Crystal	Space group	Theory	E_f [eV atom⁻¹]	expt.
Pb2HfO6	Pbcn	HSE06+D3	-1.75	-
Cu2YCsP2	P-3m1	BEEF-vdW	-0.73	-
BiSbTe3	R3m	r2SCAN+rVV10	-0.20	-
CrBrCl	Cm	r2SCAN+rVV10	-1.21	-
Sn5ZrS12	P2/m	HSE06+D3	-0.70	-
BaAl2O7B2	R32	r2SCAN+rVV10	-3.08	-
InGa3N4	Pmn21	r²SCAN	-0.50	-
KTa2Se4	P-6m2	GGA-PBE	-0.99	-
CoFePr2Si6	Cm	r²SCAN	-0.52	-
RbNbB2O6	R-3m	r²SCAN	-2.68	-
Cu3BiS3	R3m	r²SCAN	-0.25	Cu3BiS3 (P212121): formation enthalpy = -210 kJ/mol (at 298 K, by electromotive force measurements)
AlYF6	R-3	r2SCAN+rVV10	-4.16	-
Y2RuIn	P4/mmm	r2SCAN+rVV10	-0.52	-
delafossite InAgO2	R-3m	r2SCAN+rVV10	-1.27	-
LiAsF6	P4_2/m	r2SCAN+rVV10	-2.59	-
Pt4TlAs4P2	Cc	r²SCAN	-0.55	-
AuMoTa2	Fm-3m	r2SCAN+rVV10	0.04	-
NbSiP	P4/nmm	r²SCAN	-0.72	-
Al2CuTe3I	Cm	HSE06+D3	-0.47	-
Pt3Cs2Ge2Si2	I222	r2SCAN+rVV10	-0.42	-
LaRhBi	Pnma	r2SCAN+rVV10	-0.87	-
InZnF3	Pm-3m	r²SCAN	-2.24	-
KIr2SiB	I4mm	r²SCAN	-0.44	-
CdCuI3	P3m1	optB86b-vdW	-0.39	-